Computed values

ordered ZrMoI2.5Cl4.5 (P1) by r2SCAN+U => atomic volume 35.8 Å3/atom
Bi1 La1 Na2 S4 (C2) by r2SCAN+rVV10 => atomic volume 24.3 Å3/atom
Ba1 F4 Ni1 (C2/c) by r2SCAN+U => atomic volume 14.4 Å3/atom [observed: Ba1 F4 Ni1 (Cmc21): volume = 14.59 Å³/atom (296 K, diffraction)]
Hf3 In2 Lu2 O12 (P1) by PBE => atomic volume 12.7 Å3/atom
Cl6 Li1 Sc1 Tl2 (Fm-3m) by r2SCAN+rVV10 => atomic volume 24.4 Å3/atom
As4 Ge2 Sr3 (C2/c) by r2SCAN+rVV10 => atomic volume 27.1 Å3/atom [observed: As4 Ge2 Sr3 (P21/c): volume = 27.21 Å³/atom (diffraction)]
Cl6 Cs1 W1 (C2/c) by r2SCAN+U => atomic volume 29.8 Å3/atom [observed: volume = 28.68 Å³/atom (diffraction)]
cubic TlMnCl3 (Pm-3m) by PBE+U => atomic volume 26.6 Å3/atom
Cl1 I1 La1 (C2/m) by r²SCAN => atomic volume 37.9 Å3/atom
K4Mn5Fe3As8 (C222) by r²SCAN => atomic volume 22.9 Å3/atom
Cu2ZnGeS4 (P-42m) by r²SCAN => atomic volume 19.4 Å3/atom
Cs3 Sb1 Se3 (P213) by r2SCAN+rVV10 => atomic volume 41.9 Å3/atom [observed: volume = 42.44 Å³/atom (diffraction)]
Mn1 Pd1 Zn1 (I4mm) by r²SCAN => atomic volume 14.5 Å3/atom
PI3·H2O (Cm) by r2SCAN+D4 => atomic volume 26.9 Å3/atom
H2 Ru1 Ti2 (I4/mmm) by r²SCAN => atomic volume 10.1 Å3/atom
Be2 Br2 C1 O3 (P321) by r2SCAN+rVV10 => atomic volume 17.2 Å3/atom
alpha-MoO3 by r2SCAN+rVV10 => atomic volume 12.4 Å3/atom [observed: volume = 12.68 Å³/atom (diffraction)]
FeS2O6F2 (P-1) by r2SCAN+U => atomic volume 14.3 Å3/atom
NaCuMnSe2 (P4/nmm) by r²SCAN => atomic volume 22.7 Å3/atom
Al1 Mn3 O8 Tl1 (R-3m) by r2SCAN+rVV10 => atomic volume 14.2 Å3/atom
Cs2 Cu1 F6 Mn1 (I4/mmm) by r2SCAN+U => atomic volume 16.4 Å3/atom
Fe2O3 (C2/m) by r²SCAN => atomic volume 10.9 Å3/atom [observed: Fe2O3 (R-3c): volume = 10.06 Å³/atom (diffraction)]
UO2(OH)2 (P21/c), no spin by r2SCAN+rVV10 => atomic volume 12.5 Å3/atom [observed: UO2(OH)2 (Pbca): volume = 12.59 Å³/atom (diffraction)]
Li2 Mn3 O4 (P-4) by r²SCAN => atomic volume 11.3 Å3/atom
Cl6 Cu1 Li1 Rb2 (P-3m1) by r2SCAN+rVV10 => atomic volume 24.2 Å3/atom
Sr2(SO4)F2 (I-42m) by r²SCAN => atomic volume 15.2 Å3/atom
Ba1 Ge1 Ni1 (Pnma) by r²SCAN => atomic volume 25.2 Å3/atom [observed: volume = 25.03 Å³/atom (293 K, diffraction)]
As1 Ga1 O4 (P-421m) by r2SCAN+rVV10 => atomic volume 9.4 Å3/atom [observed: As1 Ga1 O4 (P3121): volume = 13.63 Å³/atom (293 K, diffraction)]
Cs2KVF6 (Fm-3m) by PBE => atomic volume 19.5 Å3/atom [observed: volume = 18.51 Å³/atom (diffraction)]
Be1 Br2 Li2 Te1 (P63mc) by r²SCAN => atomic volume 24.2 Å3/atom
Cu1 F2 O2 Sr2 (Cmce) by r²SCAN => atomic volume 14.2 Å3/atom
Pr2NiTiO6 (P21/c) by r²SCAN => atomic volume 12.0 Å3/atom